Calculated properties

SrRuSi [P4/nmm] was studied in DFT (PBEsol), where its density equals 5.29 g/cm³, its energy above competing phases equals -27 meV/atom and its states at Fermi level equals 0.41 per eV per atom.
Within r²SCAN+rVV10, FeGdIn12Se21 [No. 1] is found to have an energy of formation of -0.72 eV per atom.
MgO4S [No. 82] was studied in DFT (r2SCAN), where its net moment equals 0.00 μB per atom.
Within DFT (r2SCAN), the (100) surface of B20 CoSi [P213] (no spin) is found to have a surface energy of 2.11 J/m².
WC-type CrC [P-6m2] was studied in DFT (r2SCAN), where its bulk modulus equals 362 GPa.
Within r²SCAN+rVV10, the (10-1) surface of SiTeSe [Cc] (remark: may be polar) is found to have a surface energy of 0.51 J/m².
zincblende CaTe was studied in DFT (r2SCAN), where its volume equals 44.3 Å³ per atom. As measured, CaTe (Fm-3m) has a volume of 31.93 Å³/atom (diffraction).
N8Sc5WZr2 [No. 12] was studied in DFT (r2SCAN), where its density equals 6.48 g/cm³, its cohesive energy equals 6.76 eV/atom and its states at Fermi level equals 0.253 per eV per atom.
a (10-17)-oriented CCr2Ge surface [No. 166] was studied in DFT (r2SCAN), where its work function equals 4.33 eV.
BCo8Ir10Mn2 [No. 160] was studied in DFT (r2SCAN), where its volume equals 12.8 Å³ per atom.
CuKLiO4P [No. 18] was studied in hybrid DFT (HSE06), where its net moment equals 0.00 μB per atom.
Within DFT (r2SCAN), La2PbPd2 [No. 127] is found to have a density of 9.16 g/cm³, an energy above competing phases of -41 meV/atom, a cohesive energy of 4.68 eV/atom and a states at Fermi level of 0.52 per eV per atom.